Calculated properties

We ran DFT-r2SCAN on the SrIr2As2(103) surface in I4/mmm, no. 139 and found that its surface energy γ is 0.63 J/m². We ran DFT-r2SCAN on Zr2O3S in Pca21 and found that its ΔHf is -3.23 eV/atom. When RaPo in Fm-3m, no. 225 is calculated with r2SCAN+rVV10, the K0 is 27 GPa. When the (0001) surface of Sc6Sb2SeBr6 in P-31m is calculated with DFT-r2SCAN, the surface energy γ is 0.02 J/m². We ran DFT-r2SCAN on AcTaO4 in P21/c, no. 14 and found that its volume per atom is 14.0 Å3/atom. When CaGeO3 in Pnma, no. 62 (temperature: 300, grain: 20) is calculated with Boltzmann equation in PET-MAD, on a structure that the potential relaxed and DFT didn't, the mean phonon thermal conductivity κph at 300 K from the Peierls-Boltzmann equation with a learned interatomic potential is 8.68 W/mK, the lattice thermal conductivity along the most conductive direction at 300 K from the Boltzmann transport equation with a machine-learned potential is 9.37 W/mK, the lattice thermal conductivity along the least conductive direction at 300 K (BTE, machine-learned potential) is 7.99 W/mK, the lattice thermal conductivity anisotropy ratio κ_max/κ_min at 300 K (BTE, machine-learned potential) is 1.17, the MLIP-BTE average κ_lat at 300 K with no isotope scattering is 8.78 W/mK and the mean relative phonon linewidth at 300 K (BTE, machine-learning potential) is 2.04 %. We ran DFT-r2SCAN on the (031) surface of MnNi2Ge3 in Pnma and found that its workfunction is 4.66 eV. When TaNbC2 in R-3m is calculated with DFT-r2SCAN, the ρ_calc is 11.06 g cm⁻³, the energy above the lowest-energy combination of other phases is 18 meV/atom, the cohesive energy Ec is 8.05 eV/atom and the DOS at the Fermi level is 0.33 per eV per atom. We ran DFT-r2SCAN on Y3Pd7Au2 in I4/mmm, no. 139 and found that its G is 57 GPa and its tensile modulus is 150 GPa. We ran r2SCAN+rVV10, harmonic on Hf2TeSe in P-6m2, no. 187 (element: Te) and found that its r2SCAN+vdW rms vibrational amplitude of Te per Cartesian direction at 298 K is 0.062 angstrom. We ran HSE06 with spin-orbit coupling where it matters, at 300 K on Ag3HgVO4 in R3m and found that its HSE06 hole DOS mass is 6.20 m_e. When the MnFe6Co2(51-1) surface in C2/m, no. 12 is calculated with DFT-r2SCAN, the workfunction is 4.81 eV. When WO3 in P6cc (temperature: 300) is calculated with DFT-r2SCAN, the c-axis lattice thermal conductivity at 300 K from the Boltzmann transport equation with r2SCAN is 8.74 W/mK. We ran r2SCAN+rVV10 on NF3 in P213, no. 198 and found that its ΔHf is -0.57 eV/atom. When c-BN is calculated with TASK, the computed energy difference ΔEg between the smallest direct and fundamental band gaps in TASK is 4.90 eV. When MgZnAsBr in P-3m1, no. 164 (temperature: 900, bands: hse06, carriers: electrons, doping: 19) is calculated with r2SCAN's bands fitted to HSE06's (with spin-orbit coupling), the bandgap of the input band structure (HSE06 with SOC) is 1.42 eV. We ran the Bethe-Salpeter equation for an X-ray absorption spectrum (on r2SCAN's bands) on (NO)(PF6) in P1, no. 1 and found that its σ_abs at the first N K-edge XAS peak (BSE) is 17.22 Mb. We ran DFT-r2SCAN on CaHf4TiCo4PtSb6 in P3m1 and found that its volume per atom is 20.1 Å3/atom. When Ca3Al2TiSn2O12 in I41/acd, no. 142 is calculated with DFT-r2SCAN, the G is 72 GPa and the tensile modulus is 184 GPa. When Sn2TeSe in R3m, no. 160 is calculated with r2SCAN+rVV10, the largest principal value of the r2SCAN BTE lattice thermal conductivity tensor at 300 K is 1.34 W/mK. When the InGa3S4(0001) surface in P3m1, no. 156 is calculated with r2SCAN+rVV10, the surface energy γ is 0.13 J/m². We ran Boltzmann equation in the hybrid HSE06+D3 on NiPtS2Br2 in P-3m1 (temperature: 300) and found that its mean frequency-normalised phonon linewidth at 300 K from HSE06 Boltzmann transport is 0.64 % and its proportion of lattice thermal conductivity due to interband phonon tunnelling at 300 K (Boltzmann transport, HSE06) is 0.44 %. When the ZnCr2N3(130) surface in Immm, no. 71 is calculated with DFT-r2SCAN, the surface energy γ is 1.07 J/m². We ran Boltzmann equation in the hybrid HSE06 on PtSiS in Pbca and found that its proportion of lattice thermal conductivity due to interband phonon tunnelling at 300 K (Boltzmann transport, HSE06) is 0.30 %, its κL,max/κL,min at 300 K (HSE06, BTE) is 2.09, its HSE06 Boltzmann-transport lattice thermal conductivity κl along the poorest-conducting direction at 300 K is 21.10 W/mK, its mean frequency-normalised phonon linewidth at 300 K from HSE06 Boltzmann transport is 0.24 % and its average lattice thermal conductivity at 300 K (HSE06) is 34.7 W/mK. When Mg2TiB6 in P6/mmm, no. 191 is calculated with linear response in PBEsol, the electron-phonon coupling strength is 0.37. When monoclinic GaAlO3 in C2/m is calculated with DFT-HSE06, the computed Eg^dir is 5.22 eV, the computed E_gap with SO coupling is 5.15 eV, the ρ_calc is 4.88 g cm⁻³ and the energy above the lowest-energy combination of other phases is 1 meV/atom. Experiment gives GaAlO3 (alloy, R-3c) a band gap of 6.45 eV (film, XPS energy-loss onset). When CsHgP in Cmcm, no. 63 is calculated with r2SCAN+rVV10, the ΔHf is -0.38 eV/atom. When MnCo in Pm-3m, no. 221 is calculated with DFT-PBEsol, the lowest principal resistivity ρ_min at 300 K (phonon scattering only) is 7.52 uOhm cm, the average current spin polarisation with electron–phonon scattering alone is 1 %, the absolute value of the average spin polarisation of the phonon-limited current is 1 % and the highest spin polarisation of the phonon-limited conductivity along any direction is 1 %. When ScHf2N3 in P63/mmc, no. 194 is calculated with DFT-r2SCAN, the volume per atom is 11.7 Å3/atom. When Sr4GeSiB4O14 in P1 is calculated with DFT-r2SCAN, the optical permittivity ε_opt is 2.96, the frequency of the lowest Γ-point optical mode is 92 cm-1 and the maximum zone-center phonon frequency with LO-TO splitting is 1479 cm-1. When CsClF2 in R-3m, no. 166 is calculated with DFT-HSE06, the computed band gap is 5.47 eV. When L-SbOF is calculated with DFT-r2SCAN, the Fröhlich electron–LO-phonon coupling constant α for the conduction band is 3.59, the electron Fröhlich polaron binding energy E_pol is 184.8 meV, the hole Fröhlich coupling constant α is 3.92, the large-polaron binding energy Ep (holes) is 198.3 meV, the average energy of the polar LO modes is 49 meV and the ε∞ (polaron model input) is 3.69.